DFT results

crystal; symmetry; case; observed; method; cell volume per atom [Å³/atom]
Hf3Sn; Pm-3m, No. 221; -; -; DFT (PBEsol); 21.0
Co2FePt4Ru2; Cm, No. 8; -; -; r2SCAN meta-GGA; 13.9
GeP4SiZn2; I-4, No. 82; -; -; SevenNet-0 (machine-learned potential); 19.9
HfIrSn; P-62m; -; -; r2SCAN meta-GGA; 18.9
Ag3Ni3Sn2; P4mm, No. 99; -; -; DFT (PBEsol); 15.2
OTi6; P-31m, No. 162; (11-20) in-plane biaxial strain of -3.6%; unstrained OTi6 (P-31m): volume = 15.43 Å³/atom (diffraction); GFN1-xTB (tight binding); 15.3
Cu5Ti3; Cmmm, No. 65; -; -; DFT (PBEsol); 13.4
Ag2BrCl5V; I4mm, No. 107; -; -; r2SCAN meta-GGA; 29.3
AlBGa3N5; R3m, No. 160; -; -; N12; 9.9
CaLa2Zn6; P6/mmm; -1.5% uniaxial strain along [0001]; -; PET-OMat-S (machine-learned potential); 22.6
Ga5IrTi; P4/mmm, No. 123; -; -; mBEEF; 15.9
Al4AsGa2N5; Cm, No. 8; -; -; DFT (PBEsol); 12.2
V4W5; C2/m, No. 12; -; -; DFT (PBEsol); 14.4
Bi2CsNaO12Ti4; Amm2, No. 38; -; -; HSE06 hybrid DFT; 14.1
AsB5P2Sb2; R3m, No. 160; -; -; r2SCAN meta-GGA; 14.6
CuMg8Pd2Pt4Zn; P2/m, No. 10; -; -; r2SCAN meta-GGA; 15.6
LiScInAl; Pmmm; -; -; DFT (PBEsol); 18.9
CoNi4Si3Y2; P-4m2, No. 115; P = 6 GPa; -; PET-OMat-S (machine-learned potential); 14.2
Pb2STe2Zn; I4/mmm, No. 139; -; -; r2SCAN meta-GGA; 31.2
Ge2Ni3Ru3Si2; Cm, No. 8; -; -; r2SCAN+rVV10; 13.6
AgLuMo2O8; P-3m1, No. 164; P = 10 GPa; -; HSE06 hybrid DFT; 14.6
AlNO8SiY4; P2_1/c, No. 14; -; volume = 13.43 Å³/atom (300 K, diffraction); HSE06 hybrid DFT; 13.4
Ca3Mg; Cmcm, No. 63; +1.5% [001] uniaxial strain; -; PET-OMat-S (machine-learned potential); 37.5
Au3FO4S; P-43m, No. 215; -; -; SevenNet-l3i5 (machine-learned potential); 15.2